1. monoclinic magnesium metagermanate [C2/m], +1.5% uniaxial deformation along [100]: HSE06@PBE calculated energy band gap 4.48 eV [experimental value: unstrained MgGeO3 (Pbca): optical gap 5.68 eV (polycrystal, 295 K, diffuse reflectance)]
2. tetragonal Sr2ZrMoO6 [P4/mmm]: optB88-vdW calculated energy band gap 0.00 eV